Calculated properties

According to r2SCAN meta-GGA, the orthorhombic Fe13Pt3(010) surface [#38] has an E_surf of 2.3 J/m².
According to r2SCAN+U, cubic BiCu6O8Br [#225] has a density of 6.69 g cm⁻³ and an energy above the convex hull of competing phases of -47 meV atom⁻¹.
At the r2SCAN meta-GGA level, the (1-10) surface of Zr23S32 [P1] shows an E_surf of 0.6 J/m².
According to HSE06 hybrid DFT, ilmenite-type MgGeO3 [R-3] has a calculated lowest direct bandgap of 6.08 eV and a bandgap calculated with spin–orbit coupling (SOC) of 5.94 eV. Experiment gives MgGeO3 (Pbca) an optical gap of 5.68 eV (polycrystal, 295 K, diffuse reflectance).
At the r2SCAN+DMFT at 600 K with a fixed double counting level, perovskite ScVO3 (double counting: fixed, bands: r2scan, kelvin: 600) shows a share of the density of states projected onto magnetic ions at the poorer gap edge in dynamical mean-field theory (0 if there is no gap or a wide band sets it) of 82 %.
According to HSE06 hybrid DFT, monazite-type LaCrO4 has a cell volume per atom of 14 Å^3/atom.
At the r2SCAN meta-GGA level, the (001) surface of HfZr2Rh3 [Immm] shows a WF of 3.9 eV.
According to r2SCAN meta-GGA, tetragonal Li2HgSnTe4 [#121] has a net magnetization of 0.0 μB per atom.
At the r2SCAN meta-GGA level, the monoclinic Bi5Ru2O12(001) surface [#12] (remark: may be polar) shows an E_surf of 0.4 J/m².
According to r2SCAN+rVV10, monoclinic InSbS3 [#11] has a density of 4.59 g cm⁻³, an energy above the convex hull of competing phases of 44 meV atom⁻¹ and a cohesive energy (E_coh) of 3.43 eV/atom.
At the the RPA on formation and cohesion (on r2SCAN's orbitals) level, HfP2S6 [Fdd2] shows a cohesive energy E_coh from ACFDT-RPA of 4.01 eV/atom and an E_f (RPA) of -0.74 eV/atom.
According to r2SCAN meta-GGA, the monoclinic LiNi3AlO5(151) surface [#12] has an E_surf of 1.1 J/m².
At the optB86b-vdW level, β-AuSe shows a cell volume per atom of 23 Å^3/atom. Experiment gives it a volume of 23.02 Å³/atom (diffraction).
According to r2SCAN meta-GGA, rhombohedral Cu9S5 has a net magnetization of 0.0 μB per atom.
According to r2SCAN+U, Bi3CuO6 [P2/m] has a ΔEf of -1.1 eV/atom.
At the r2SCAN meta-GGA level, MnAu7 [I4/mmm] shows a cell volume per atom of 17 Å^3/atom.